First-principles data

SrO2 (Immm), -1% uniaxial strain along [100] by PBEsol (remark: without LO-TO splitting) -> ω_max(Γ) 897 cm-1 [observed: unstrained SrO2 (I4/mmm): highest zone-centre phonon = 865 cm⁻¹ (powder, Raman)]
trigonal Sr2TeCl2 (P-3m1, trigonal) by LDA (remark: without LO-TO splitting) -> ω_max(Γ) 201 cm-1